DFT results

Crystal & Space group & Case & Functional & Remark & Result & observed \\
\hline
δ-MoN & P63mc & neutral Mo vacancy (site 1 of 2), 32-atom cell & GGA-PBEsol & - & mean density of states in a window of roughly ±0.4 eV centred on E_F 0.432 states/eV per atom & - \\
Ir3Al & Pm-3m, No. 221 & neutral Al vacancy, supercell size: 32 atoms, chemical potential limit: Ir-rich & DFT-LDA & doubtful: it includes the strain energy of another functional's geometry & defect formation energy 2.75 eV & - \\
NbNO & I41md & (110) surface, 7.0 Å film & GGA-PBE & - & computed direct band gap 1.860 eV & NbNO (P21/c): optical gap 2.1 eV (at an unstated temperature, on a film) \\
monoclinic nickel diphosphide & - & (0 0 1)-oriented surface, film 14.5 angstroms in thickness & r2SCAN meta-GGA & - & workfunction 5.10 eV & - \\
α-quartz silicon(IV) oxide & P3_221, No. 154 & (0001)-oriented surface, film 9.1 angstroms in thickness & TPSS & - & IP 8.41 eV & SiO2 (amorphous): ionisation energy 9.4 eV \\
NbWS4 & Cm, No. 8 & freestanding sheet, 2 ML & PBE+D3(BJ) & - & mean density of states in a window of roughly ±0.2 eV centred on E_F 0.460 states/eV per atom & - \\
Ga2S2Te & I4_1md, No. 109 & neutral Te vacancy, pure-element reservoirs, 40-atom supercell & GGA-PBE & - & defect formation energy 2.01 eV & - \\
V3RuCo2Si3 & Imm2, No. 44 & - & GGA-PBEsol & - & cell volume per atom 13.9 Å3/atom & - \\
BaZrPI & R3m, No. 160 & (11-20)-oriented surface, film 6.1 angstroms in thickness & GGA-PBEsol & - & avg. NN distance r_NN 2.773 Å; distance between the top and bottom atomic planes of the slab 4.751 Å; smallest interatomic separation 2.496 Å & - \\
Li2NbBiO6 & R-3, No. 148 & neutral Li vacancy, simulation box of 40 atoms & GGA-PBEsol & - & total magnetic moment per cell 1 Bohr magnetons; highest spin moment of any atom 0.123 Bohr magnetons & - \\
Sr2PbO4-type dicadmium stannate & - & - & GGA-PBE & - & enthalpy of formation -1.32 eV atom⁻¹ & - \\
AlB2-type manganese diboride & P6/mmm, No. 191 & neutral H interstitial, supercell size: 24 atoms, chemical potential limit: Mn-rich & r2SCAN meta-GGA & - & defect formation energy 2.33 eV & - \\
PNbO4 & Pna2_1, No. 33 & - & HSE06@PBE & - & computed band gap E_g 3.70 eV & - \\
InGa5N6 & P31m, No. 157 & (10-10)-oriented surface, film 9.7 angstroms in thickness & GGA-PBEsol & - & IP 6.03 eV & - \\
PdNi5 & - & film with its surfaces parallel to the (100) planes, roughly 8 Å in thickness, a {110} face of the cubic parent, outermost nickel substituted with cobalt & GGA-PBEsol & - & avg. NN distance r_NN 2.383 Å; thickness d from the bottommost to the topmost atom 6.025 Å; substituent–host NN distance in the slab 2.325 Å & - \\
HfZrTi2O8 & Cm & - & B3LYP & doubtful: it includes the strain energy of another functional's geometry & ΔH_mix relative to ZrTiO4 (C2/m) and HfTiO4 (C2/m) 0.379 meV per atom & - \\
HgSbSe3 & - & freestanding sheet & HSE06@PBE & - & IP 5.98 eV & - \\
Hf2Ti2CN3 & R3m, No. 160 & - & GGA-PBEsol & - & mean density of states in a window of roughly ±0.4 eV centred on E_F 0.337 states/eV per atom & - \\
Ta4Si3C & Pm-3m, No. 221 & - & GGA-PBE & - & enthalpy of formation 0.10 eV atom⁻¹ & - \\
Cd3HgS4 & Amm2, No. 38 & Ga at the Hg position, 1 out of 4 & GGA-PBEsol & - & computed widest gap in the density of states around E_F 0.566 eV; computed gap between the highest occupied and lowest unoccupied levels 0.000 eV & - \\
Ti2RuAl3 & I-4m2, No. 119 & Ge at the Al position (next to 6 Al and 6 Ti), 8.33% Ge substitution & GGA-PBEsol & - & mean density of states in a window of roughly ±0.4 eV centred on E_F 0.543 states/eV per atom & - \\
zirconium titanate & Pmn2_1, No. 31 & (1 0 0)-oriented surface, film 5.8 angstroms in thickness & GGA-PBE & doubtful: it includes the strain energy of another functional's geometry & specific surface energy 0.29 J m-2 & - \\
PtPdSi & F-43m, No. 216 & (1 1 0)-oriented surface, film 6.1 angstroms in thickness & GGA-PBE & - & avg. NN distance r_NN 2.429 Å; distance between the top and bottom atomic planes of the slab 3.990 Å; smallest interatomic separation 2.410 Å & - \\
Ca3MgTe8 & R-3, No. 148 & - & GGA-PBE & doubtful: it includes the strain energy of another functional's geometry & ΔH_mix relative to MgTe2 (Pa-3) and CaTe2 (Pa-3) 4.365 meV per atom & - \\